Task: estimate the r2SCAN result for B3 Hf2 Nb2 (C2/m).
Answer: calculated band gap 0.00 eV

Task: estimate the r2SCAN+rVV10 result for C10H2I2O2S2 (C2/c).
Answer: calculated band gap 0.80 eV

Task: estimate the r2SCAN+rVV10 result for ScBiS3 (R3c) (+1% biaxial strain in the (0001) plane).
Answer: calculated band gap 1.97 eV

Task: estimate the HSE06 result for Sr4Zr3O10 (I4/mmm) (-1% uniaxial strain along [110]).
Answer: calculated band gap 4.79 eV

Task: estimate the AK13 result for MgAu2F8 (I422).
Answer: calculated band gap 2.40 eV

Task: estimate the SCAN0 result for Na2ZnSiTe4 (I-4).
Answer: calculated band gap 3.30 eV

Task: estimate the HSE06 result for NiAgPd3Al (P-6m2).
Answer: calculated band gap 0.00 eV

Task: estimate the LDA result for monoclinic NbTe<sub>2</sub> (C2/m).
Answer: calculated band gap 0.00 eV
When it is measured, the band gap is 0 eV (a metal, no gap).

Task: estimate the revTPSS result for Cu1 Ga1 Zr1 (P6<sub>3</sub>/mmc).
Answer: calculated band gap 0.00 eV

Task: estimate the rev-vdW-DF2 result for Nb1 Se2 (P6<sub>3</sub>mc) (uniaxially strained by +0.5% along [11-20]).
Answer: calculated band gap 0.00 eV
As measured, unstrained Nb1 Se2 (P63/mmc) has a band gap of 0 eV (a metal, no gap).

Task: estimate the HSE06 result for Cs2SeO3 (P321).
Answer: calculated band gap 5.50 eV

Q: What does HSE06 give for Ga2Al4As3Sb3 (P3m1)?
A: The calculated band gap is 0.58 eV.